Crystal  Space group  System  observed  Functional  Atomic volume [A^3/atom]
HfVN2  P-6m2  -  -  PET-OMat-S (machine-learned potential)  10.2
HfPN3  Amm2  -  -  PET-MAD-S 1.6 (machine-learned potential)  14.2
In7GaP4As4  Pmm2  +0.8% (001) biaxial strain  -  PET-MAD-S 1.6 (machine-learned potential)  26.5
HfTa2NbO8  Imm2  +0.8% (100) biaxial strain  -  MACE-MPA-0 (machine-learned potential)  12.4
MgZnSSe  Pmm2  -  -  PET-OMat-S (machine-learned potential)  23.4
ScIn2BN4  C2/m  -  -  GGA-PBEsol  10.8
MgZn4S4Se  R3m  -  -  PBEsol+D3  20.3
InGa2AlO6  R3  -2.4% (0001) biaxial strain  -  GGA-PBEsol  9.9
SnPtS4  P-3m1  +2% biaxial strain in the (0001) plane  -  r2SCAN+rVV10  21.2
Co2Ni2Al3  R-3m  -1.2% (0001) biaxial strain  -  GGA-PBEsol  11.8
BiScO3 (bismuth scandium oxide)  Pnma  uniaxial strain ε = +3% along [100]  unstrained BiScO3 (C2): volume = 13.73 Å³/atom (diffraction)  SevenNet-l3i5 (machine-learned potential)  13.5
HfWO5  Pmn21  -  -  RPBE  14.9